Simulation summary

Calculations on Ge1 Rb2 Se1 Te1 (P2₁/m, No. 11) with revM06 yield a calculated energy gap of 2.66 eV.

With HSE06+D3(BJ), we obtain for RaGa2Br6 (R3) a calculated energy gap of 4.19 eV.

Calculations on In2Al3As4Bi (R3m) with DFT-HSE06 yield a calculated energy gap of 0.36 eV.

Calculations on Na2HgSe2 (I4/mmm) with DFT-HSE06 yield a calculated energy gap of 1.97 eV.

Calculations on C1 Mo3 N3 Ti1 (P3m1, No. 156) with DFT-HSE06 yield a calculated energy gap of 0.00 eV.

With DFT-HSE06, we obtain for Al3 As5 Ga2 (Cm, No. 8) ([100] axis strained uniaxially by -0.8%) a calculated energy gap of 2.02 eV.

With GFN1-xTB (tight binding), we obtain for Ge5 Si1 (I4̄m2, No. 119) (+1.6% isotropic strain within the (001) plane) a calculated energy gap of 0.15 eV.

Calculations on Ta3Ga4 (Immm) with DFT-HSE06 yield a calculated energy gap of 0.00 eV.

Calculations on B2 P1 Sb1 (R3m, No. 160) (+4.5% isotropic strain within the (0001) plane) with AK13 yield a calculated energy gap of 0.97 eV.

Calculations on Au1 Ge4 Ni4 Pd1 Rh2 (I4mm, No. 107) with DFT-HSE06 yield a calculated energy gap of 0.00 eV.

With MS2, we obtain for Cd1 Hf1 O3 (R3c, No. 161) a calculated energy gap of 2.69 eV.

With evGW@r2SCAN, we obtain for Ge2 O8 Si1 Sn1 (Cmmm, No. 65) a calculated energy gap of 4.94 eV.

With HISS, we obtain for FeIrRhGe (F-43m) a calculated energy gap of 0.00 eV.

With DD-RSH-CAM, we obtain for Bi1 I1 S1 (P2₁/m, No. 11) (with the lattice vectors of BiSBr) a calculated energy gap of 2.13 eV. Measurements on unstrained Bi1 I1 S1 (Pnma) find a band gap of 1.59 eV.

With DFT-HSE06, we obtain for Hf1 La2 O6 Sr1 (R3, No. 146) a calculated energy gap of 5.77 eV.

Calculations on Fr1 Lu1 Te2 (P6₃/mmc, No. 194) with DD-r2SCANH yield a calculated energy gap of 2.50 eV.

With MVS, we obtain for Ba1 Be1 Ca1 N2 (Cmcm, No. 63) a calculated energy gap of 1.72 eV.

Calculations on Mo1 Ti1 (I4/mmm, No. 139) with DFT-r2SCAN yield a calculated energy gap of 0.00 eV.

Calculations on Sr2Ni2Si5Ge (Amm2) with DFT-HSE06 yield a calculated energy gap of 0.00 eV.

Calculations on ZrNH (F-43m) with DFT-r2SCAN yield a calculated energy gap of 2.11 eV.

Calculations on Cu4 Ni1 (I4/m, No. 87) with optPBE-vdW yield a calculated energy gap of 0.00 eV. When Cu0.8Ni0.2 (alloy) is measured, the band gap is 0 eV (metallic, no gap).

Calculations on Cu1 Ni2 Pt2 Ru3 (Fmmm, No. 69) with MS-B86bl yield a calculated energy gap of 0.00 eV.

Calculations on Al1 In1 N4 Sc2 (P2/m, No. 10) ([100] axis strained uniaxially by +1.2%) with GW (G0W0 from r2SCAN) yield a calculated energy gap of 2.58 eV.

Calculations on C2 Ge1 Sc6 Si1 (Fm3̄m, No. 225) (+1.6% isotropic strain within the (001) plane) with DFT (LDA) yield a calculated energy gap of 0.00 eV.